HSEsol predicts that F3La4N3 (P2/m) (-4.5% biaxial strain in the (001) plane, other dimensions held) has a calculated VBM–CBM gap of 1.7 eV.
DFT-PBEsol gives CeLuSn6 (P4/mmm) a net magnetic moment μ of 0.1 Bohr magnetons per atom.
DFT-r2SCAN gives CuInO (C2/c) (remark: doubtful: the average over energy may be far from the value at the Fermi level itself, and can even change the other way) a density of electronic states g(E) within roughly 0.4 eV on either side of the Fermi level of 0.182 states/eV per atom.
DFT (LDA) predicts that AlAs6B5 (Amm2) has a volume per atom of 19 Å^3/atom.
PBE+U predicts that Ga2Mn2O9Sb2 (Pbam) has a cell length a of 8.247 Å, a unit-cell parameter b of 8.653 Å and a length of lattice vector c of 5.882 Å.
HSE03 gives Al2AsSb (P-4m2) a calculated minimum direct band gap of 1.202 eV.
r²SCAN0 predicts that GeSi (P3m1) has a calculated VBM–CBM gap of 1.9 eV. In experiments on Si0.5Ge0.5 (alloy, amorphous), the optical gap is 1.45 eV (film, hydrogenated a-Si,Ge:H, about 50 at.% Ge, glow discharge, Tauc plot).
MACE-MPA-0 (machine-learned potential) predicts that In2PSb (P-4m2) (at 3 GPa) has a volume per atom of 30 Å^3/atom.
DFT-PBEsol gives AsGa2In2P3 (Pm) (remark: doubtful: the gap is so narrow that the bands may be inverted) a hole effective mass (harmonic mean over directions) of 0.093 mₑ.
DFT-r2SCAN gives O4TiW (Pmmm) (+3% biaxial strain in the (100) plane, other dimensions held) a calculated VBM–CBM gap of 0.0 eV.
DFT-PBEsol predicts that ZnTe (P63mc) (+1.5% uniaxial strain along [11-20], other dimensions held) has a hole effective mass (harmonic mean over directions) of 0.192 mₑ, an E_strained − E_unstrained of 1.290 meV atom⁻¹ and an axial stress under uniaxial loading (tensile positive) of 1.254 GPa. Measurements on unstrained ZnTe (phase not stated) find a hole mass of 0.6 m_e (weighted average).
GFN1-xTB (tight binding) predicts that a free-standing 2D crystal of MoSSe (+1.6% uniaxial strain in its plane, at right angles to a shortest lattice vector) has a hole effective mass (harmonic mean over directions) of 1.377 mₑ, an E_strained − E_unstrained of 1.872 meV atom⁻¹ and a uniaxial stress (tension positive) of 1.152 N/m.
DFT-PBE predicts that O2S2Sn3Ti3 (C2) (on the lattice of Ti3Ge3S2O2) has a density of electronic states g(E) within roughly 0.2 eV on either side of the Fermi level of 0.708 states/eV per atom.
PET-MAD-S 1.6 (machine-learned potential) gives GaIn4P3Sb2 (R3m) a volume per atom of 28 Å^3/atom.
PW91 predicts that CsTiBr3 (P63/mmc) (+2% biaxial strain in the (0001) plane) has a density of electronic states g(E) within roughly 0.2 eV on either side of the Fermi level of 0.531 states/eV per atom and a spin polarisation in the vicinity of the Fermi level of 79.81 %.
GFN1-xTB (tight binding) predicts that GaInN2 (P3m1) (+1% biaxial strain in the (0001) plane) has a frequency of the lowest Γ-point optical mode (negative values denote imaginary frequencies) of 78.69 cm-1.
PBE+U gives Co3O7P (R3m) a cell length a of 7.945 Å and a length of lattice vector c of 6.862 Å.
BLYP predicts that Si4TaTi2Zr (Pmmm) (-2.4% biaxial strain in the (100) plane) has a density of electronic states g(E) within roughly 0.2 eV on either side of the Fermi level of 0.545 states/eV per atom.
rev-vdW-DF2 gives hexagonal Ge2Bi2Te5 (P-3m1) a volume per atom of 31 Å^3/atom.
DFT-PBE gives ZrTi3Si4 (Pm) (+0.75% shear strain between [001] and [010]) a mean nearest-neighbour distance of 2.515 Å, a smallest first-neighbour distance of zirconium of 2.638 Å and a longest Zr–neighbour distance in the first coordination sphere of 2.873 Å.
DFT-PBE predicts that a free-standing 2D crystal of NbS4Sn has an E_f of -0.6 eV per atom.
DFT-PBE gives AlInO3 (R-3c) (on the lattice of YAlO3) a hole effective mass (harmonic mean over directions) of 0.725 mₑ.
DFT-PBEsol predicts that a free-standing 2D crystal of Hf2Se3Te3Ti (+1% biaxial strain in its plane) has a WF of 5.0 eV.
DFT-r2SCAN gives GeO8Si2Sn (P-1) a cell length a of 4.414 Å, a unit-cell parameter b of 5.196 Å, a length of lattice vector c of 5.198 Å, a volumetric mass density of 5.669 g/cm³ and a mean nearest-neighbour distance of 1.806 Å.
rev-vdW-DF2 predicts that Bi2Sb2SnTe7 (P3m1) (+2.4% biaxial strain in the (0001) plane) (remark: doubtful: the gap is so narrow that the bands may be crossed or inverted) has a calculated VBM–CBM gap of 0.1 eV.
DFT-r2SCAN gives MoSi2Ti (Pmm2) (+1.5% biaxial strain in the (001) plane) a volume per atom of 15 Å^3/atom.
DFT-PBE predicts that GeO4Zr (I-4m2) has a bulk modulus K of 166 GPa. When GeO4Zr (I41/a) is measured, the bulk modulus is 238 GPa (high-pressure angle-dispersive powder X-ray diffraction).
DFT-PBE predicts that C2HfSi (R3m) (at 3 GPa) has a relative volume change of -1.784 %.
DFT-PBEsol gives O3W (P2_1/c) an E_f of -2.2 eV per atom. In the lab, O3W (monoclinic, P21/c) shows a formation enthalpy of -842.7 kJ/mol (298 K).
BLYP gives Mg2SSe (P3m1) a volume per atom of 26 Å^3/atom.
DFT (LDA) gives PbSn4Te5 (I4/mmm) (+3% biaxial strain in the (100) plane, other dimensions held) an E_strained − E_unstrained of 19.83 meV atom⁻¹ and an average in-plane stress (σ_xx + σ_yy)/2 (tensile > 0) of 3.150 GPa.
r²SCAN+rVV10 gives LiO2Sb (P3m1) (remark: doubtful: it relaxed to a cell whose proportions differ from the given one's by over 8%) a conduction-band effective mass of 0.92 mₑ.